Computed values

compound & space group & case & functional & remark & formation enthalpy [eV atom⁻¹] & experiment \\
\hline
LiNaTe & P4/nmm & - & HSE06 & - & -1.13 & - \\
Sn$_3$ZnPd$_4$La$_4$ & Pm & - & PBEsol & - & -0.86 & - \\
VZrHfSe$_6$ & R3 & - & r2SCAN+rVV10 & doubtful: it includes the strain energy of another functional's geometry & -1.28 & - \\
KO & Cmce & - & PBEsol+D3(BJ) & doubtful: it includes the strain energy of another functional's geometry & -1.24 & formation enthalpy -495.8 kJ/mol for K2O2 (298 K) \\
Pt$_2$Ta & Immm & - & HSE06 & doubtful: it includes the strain energy of another functional's geometry & -0.90 & - \\
Sn$_2$AuCo & P$\bar{3}$m1 & - & r2SCAN & - & -0.04 & - \\
ordered PbS$_{0.2}$Se$_{0.6}$Te$_{0.2}$ & I4mm & - & BLYP & doubtful: it includes the strain energy of another functional's geometry & -0.54 & - \\
VTi$_7$C$_4$ & R3m & - & r2SCAN & - & -0.75 & - \\
Ta10CoIr & C2/m & - & PBEsol & doubtful: it relaxed to a cell whose proportions differ from the given one's by over 8% & -0.14 & - \\
LuPO$_4$ & P4/nbm & - & LDA & doubtful: it includes the strain energy of another functional's geometry & -3.19 & LuPO4 (I41/amd): formation enthalpy -1956 kJ/mol (powder, 298.15 K, oxide-melt solution calorimetry) \\
ordered YP$_{0.75}$Sb$_{0.25}$ & Cmmm & - & PET-MAD-S 1.6 (machine-learned potential) & - & -1.73 & - \\
AuPdCo$_2$La$_4$C$_2$ & I4/mmm & - & PBEsol & - & -0.42 & - \\
ordered Y$_2$Mg$_3$Si$_{0.5}$Ge$_{1.5}$ & P1 & - & r2SCAN & - & -0.54 & - \\
YPdAuAg & I-4m2 & - & MS1 & doubtful: it includes the strain energy of another functional's geometry & -0.66 & - \\
PtAg2Cu3 & R3m & - & HSE06 & doubtful: it includes the strain energy of another functional's geometry & 0.02 & - \\
ordered GaTe$_{0.5}$Se$_{0.5}$ & P3m1 & freestanding sheet, 1 monolayer & MS2 & doubtful: it includes the strain energy of another functional's geometry & -0.43 & - \\